First-principles data

Q: What does PBEsol give for Al4Co3Rh in #123?
A: The E_f is -0.73 eV atom⁻¹.

Q: What does SG4 give for Ag3Pt4Sn in #139?
A: The DOS within ~0.2 eV of EF is 0.344 states/eV per atom.

Q: What does PET-OMat-S (machine-learned potential) give for Pd4Zn5 in #139?
A: The compression modulus is 117 GPa.

Task: estimate the PBEsol result for CoFe3Gd4Si4 in #121.
Answer: E_f -0.73 eV atom⁻¹

Q: What does r2SCAN+rVV10 give for Sn2TiS3Te3 in P3m1?
A: The E_f is -0.58 eV atom⁻¹.

Task: estimate the r2SCAN+D3(BJ)-ATM result for C4Br4S3 in P-1 (remark: doubtful).
Answer: harmonic mean of the directional hole effective masses 2.935 m_e

Q: What does rev-vdW-DF2 give for In3Se4 in #166?
A: The E_f is -0.50 eV atom⁻¹.

Task: estimate the r2SCAN+D3(BJ) result for C10H10Cl2HgN6O2 in #2.
Answer: volume 10.9 Å³ per atom
In the lab, it shows a volume of 11.54 Å³/atom (298 K, diffraction).

Q: What does PET-OMAD-S (machine-learned potential) give for Sn3Si6C in Imm2 (+1% biaxial strain in the (001) plane)?
A: The energy relative to the unstrained structure is 1.599 meV atom⁻¹ and the avg. in-plane stress (+ = tension) is 1.172 GPa.

Task: estimate the r2SCAN+D4 result for C6H3F3 in #15 (under 1.5 GPa).
Answer: computed smallest direct gap 4.687 eV

Task: estimate the v2-sregTM result for Mn2Ga3 in P-3m1 (-3.6% biaxial strain in the (0001) plane, other dimensions held).
Answer: DOS within ~0.2 eV of EF 0.613 states/eV per atom, spin polarisation in the vicinity of the Fermi level 27.78 % and highest spin magnetic moment among all atomic sites 1.730 μB

Q: What does r2SCAN give for NiO2Sb in #20 (ferromagnetic order)?
A: The DOS within ~0.4 eV of EF is 0.128 states/eV per atom, the spin polarisation in the vicinity of the Fermi level is -67.61 % and the highest spin magnetic moment among all atomic sites is 1.013 μB.